Mg₂CrTaN₄ in #10 (-0.75% uniaxial strain along [100]) was studied in HSE06, where its longest Mg bond length in the first coordination shell equals 2.219 Å and its mean lateral strain ε_lat equals 0.129 %. In₃Se₂S in #71 was studied in r2SCAN, where its density of electronic states g(E) within roughly 0.2 eV on either side of the Fermi level equals 0.412 states/eV per atom. Within r2SCAN, C₄H₂₄F₁₂N₁₂Zr₂ in #2 is found to have a mean nearest-neighbour distance of 1.260 Å, a shortest bond length from N to its first coordination sphere of 1.009 Å and a longest N bond length in the first coordination shell of 1.017 Å. Within PBEsol, CoPdPt in #44 is found to have a volume of 13.5 Å3/atom. In₂AlP₃ in #8 was studied in PBEsol, where its effective mass of electrons equals 0.12 m0. Within r2SCAN+D3(BJ), 3R-Ta2CS2 in R-3m (+2% biaxial strain in the (0001) plane) is found to have a density of electronic states g(E) within roughly 0.2 eV on either side of the Fermi level of 0.268 states/eV per atom, an E_strain of 13.39 meV per atom and an average in-plane stress (σxx + σyy)/2 (tensile > 0) of 6.704 GPa. Experiment gives unstrained HfSiO4 (I41/amd) a volume of 10.73 Å³/atom (diffraction). hafnon (hafnium silicate) (-1.5% uniaxial strain along [110]) was studied in r2SCAN, where its volume equals 10.6 Å3/atom. Within HSE06, MnFeAu4Ga2 in P4/mmm is found to have a density of electronic states g(E) within roughly 0.2 eV on either side of the Fermi level of 0.246 states/eV per atom, a spin polarization near the Fermi level of -18.55 % and a maximum atom-resolved spin moment of 4.401 μB. ZrNbSi₂Bi₂ in #99 (+2.4% uniaxial strain along [001]) was studied in mBEEF, where its density of electronic states g(E) within roughly 0.2 eV on either side of the Fermi level equals 0.289 states/eV per atom, its E_strain equals 4.486 meV per atom and its uniaxial stress σ (positive in tension) equals 3.078 GPa. NiAl2 in Fm-3m was studied in PBEsol+DMFT, where its maximum long-time d-shell magnetic moment in the paramagnetic phase equals 0.030 μB, its max. instantaneous d moment equals 0.925 μB and its ratio of the quasiparticle effective mass to the band mass equals 1.059. Within optPBE-vdW, Rb₂ZnCl₂Br₂ in #139 is found to have a bulk modulus of 21 GPa. Within PBEsol, L10 AuCu is found to have a theoretical energy band gap of 0.00 eV.